Calculated properties

| Formula | Space group | Case | Theory | Remark | Result | lab value |
|---|---|---|---|---|---|---|
| cubic perovskite potassium manganese trifluoride | Pm-3m | - | r2SCAN | - | elastic constant C33 127 GPa; elastic constant C44 26.0 GPa; elastic constant C66 26.0 GPa | C44 = 25.6 GPa (cubic, single crystal, Brillouin scattering) |
| lead monoxide | P4/nmm | - | B3LYP | it relaxed far from the starting structure | static dielectric constant 11.5 | static permittivity = 25.9 (tetragonal) |
| K3Mo10O30 | C2/m | - | BLYP | - | volume 15.7 Å³/atom | volume = 14.08 Å³/atom (diffraction) |
| cadmium antimonide | Pbca | - | HSEsol | - | lattice constant a 6.415 Å; lattice constant b 8.233 Å; lattice constant c 8.551 Å | a = 6.47 Å (300 K, on the paper's own axes) |
| NaCeP2Se6 | P21/c | - | HSE06 | - | calculated least direct gap 3.04 eV | - |
| GaBa2Se4 | P2_1/c | geometry: r2SCAN-rVV10 | LC-ωPBE | - | calculated least direct gap 6.71 eV | band gap = 1.63 eV (UV/vis/NIR diffuse reflectance) |
| orthorhombic aluminum tungstate | - | - | PBE0 | - | bulk modulus 68 GPa | - |
| manganese bismuth telluride | R-3m | - | HSEsol | - | isotropic shear modulus 19.8 GPa; isotropic Young's modulus 49.1 GPa; isotropic Poisson's ratio 0.240; elastic constant C11 74.7 GPa; elastic constant C12 23.6 GPa; elastic constant C13 18.7 GPa | - |
| NGO | Pnma | - | LAK | - | lattice constant a 5.576 Å; lattice constant b 7.802 Å; lattice constant c 5.481 Å | a = 5.498 Å (295 K, X-ray Bond method, on the paper's own axes) |
| layered LCO | - | - | B3LYP | the highest of several in any direction | LO phonon at Γ 709 cm⁻¹ | - |
| cubic rubidium hexaiodotellurate | - | geometry: r2SCAN-rVV10 | G₀W₀@HSE06 | - | calculated band gap 2.26 eV | Rb2TeI6 (P4/mnc): optical gap = 1.43 eV (optical) |
| monoclinic WCaSr2O6 | - | - | RPBE | - | lattice constant a 5.857 Å; lattice constant b 5.995 Å; lattice constant c 10.217 Å; cell angle β 125.20 degrees | a = 5.77, b = 5.854 Å (powder X-ray diffraction, on the paper's own axes) |